Calculated properties

When ordered Cd₀.₅Hg₀.₅S in Pmm2 ((100) in-plane biaxial strain of -1%) is calculated with GGA-PBE, the V/N is 26.3 A^3/atom.
When ScGaN2 in P4/mmm is calculated with SevenNet-0 (machine-learned potential), the E_form is -1.03 eV atom⁻¹.
We ran GGA-PBE on In2GaAs3 in P63mc and found that its calculated bandgap energy is 0.00 eV.
When Lu₂AsPO₈ in I-4m2 ((100) in-plane biaxial strain of +1.6%) is calculated with SevenNet-0+D3(BJ) (machine-learned potential), the total energy per atom referenced to zero strain is 6.594 meV/atom and the half-trace of the in-plane stress tensor (compression negative) is 5.305 GPa.
We ran PET-OMat-S+D3(BJ) (machine-learned potential) on Mg₂AsCl in R3m (biaxially strained by +3% in the (0001) plane, cell otherwise fixed) and found that its total energy per atom referenced to zero strain is 14.72 meV/atom and its half-trace of the in-plane stress tensor (compression negative) is 2.910 GPa.
We ran r2SCAN meta-GGA on Pd₄Au₃Ag₂In₃ in P-3m1 and found that its lattice parameter along the a axis is 4.598 Å, its lattice constant c is 11.34 Å, its density is 12.61 g/cc and its mean nearest-neighbour (NN) spacing is 2.769 Å.
When BaAu₂Se₂ in I4/mmm is calculated with GGA-PBE, the E_form is -0.66 eV atom⁻¹.
We ran revPBE on Li₄NBr in P-43m and found that its lowest ω_opt(Γ) (< 0 if imaginary) is 103.8 1/cm.
We ran SevenNet-l3i5 (machine-learned potential) on ScAuO₂ in R-3m (at 10 GPa) and found that its bulk modulus B0 is 168 GPa.
We ran GGA-PBE on Ti3NbSi4 in Pmmm and found that its DOS near EF (about ±0.2 eV) is 0.612 states/eV per atom.
We ran r2SCAN meta-GGA on ordered Zr₀.₇₅Hf₀.₂₅O₂ in P4/mmm and found that its calculated direct band gap is 3.917 eV.
We ran r2SCAN meta-GGA on Hf₆ZrN₇ in C2/m ((001) in-plane biaxial strain of +0.8%) and found that its lattice parameter along the a axis is 10.70 Å, its cell length b is 3.215 Å, its lattice constant c is 9.562 Å, its density is 12.79 g/cc, its mean nearest-neighbour (NN) spacing is 2.246 Å and its shortest bond length from Hf to its first coordination sphere is 2.223 Å.
When a 2D sheet of PtSSe (biaxial strain ε∥ = +1%) is calculated with GGA-PBEsol, the valence band maximum below the vacuum level is 5.79 eV.
When spinel magnesium chromite (under uniaxial strain of -2.4% in the [111] direction, other dimensions fixed) is calculated with GGA-PBEsol (remark: not the ground state), the mean nearest-neighbour (NN) spacing is 1.958 Å, the shortest bond length from Mg to its first coordination sphere is 1.943 Å and the longest Mg–X distance (X = first-shell neighbor) is 1.957 Å.
When CaInAs in P-62m (lattice fixed to that of CaAgAs) is calculated with GGA-PBE, the mean nearest-neighbour (NN) spacing is 2.801 Å and the mean bond length between the In site and its 12 nearest neighbours is 3.123 Å.
When Hf₃Ta₃C₄ in P3m1 is calculated with MACE-MPA-0 (machine-learned potential), the lowest ω_opt(Γ) (< 0 if imaginary) is -48.91 1/cm.
When FeAsCl in Pmn2₁ (at 7.5 GPa) is calculated with GW (G0W0@PBE), the calculated direct band gap is 0.692 eV.
We ran GGA-PBEsol on calcite (calcium carbonate) ((0001) in-plane biaxial strain of -0.8%) and found that its V/N is 12.1 A^3/atom. As measured, unstrained CaCO3 (R-3c) has a volume of 12.20 Å³/atom (diffraction).
We ran SevenNet-l3i5 (machine-learned potential) on CrFeB2 in I41md and found that its bulk modulus B0 is 256 GPa.
We ran GGA-PBEsol on ScTlSe₂ in R-3m (ε_[0001] = -2.4%, uniaxial) and found that its lattice parameter along the a axis is 3.931 Å, its lattice constant c is 22.21 Å, its density is 6.824 g/cc, its mean nearest-neighbour (NN) spacing is 2.825 Å, its shortest bond length from Tl to its first coordination sphere is 3.179 Å and its longest Tl–X distance (X = first-shell neighbor) is 3.179 Å. Experimentally, unstrained ScTlSe2 (R-3m) has a = 3.937, c = 23.194 Å (powder).
When HfNbN₂ in P-6m2 is calculated with r2SCAN+rVV10, the DOS near EF (about ±0.2 eV) is 0.338 states/eV per atom and the average vF is 4.608 10⁵ m/s.
We ran GGA-PBEsol on fcc ruthenium and found that its elastic stiffness coefficient c44 is 273.9 GPa, its Voigt-Reuss-Hill Poisson ratio ν_VRH is 0.252, its longitudinal acoustic velocity (polycrystalline average) is 7.028 km s⁻¹, its speed of sound (shear waves, polycrystal) is 4.045 km s⁻¹ and its θD from the mean sound velocity is 564.7 K. When Ru (P63/mmc) is measured, the longitudinal speed of sound is 6530 m/s, or 6.53 km/s. When Ru (hcp, P63/mmc) is measured, the Poisson's ratio is 0.25 and the transverse speed of sound is 3740 m/s. When Ru (hexagonal, P63/mmc) is measured, the Debye temperature is 600 K (approximate).
When K3SbS4 in I-43m is calculated with AM05, the CBM effective mass is 0.55 m0.
When SnHfS₂Te₂ in Pm is calculated with optB88-vdW, the E_form is -0.79 eV atom⁻¹.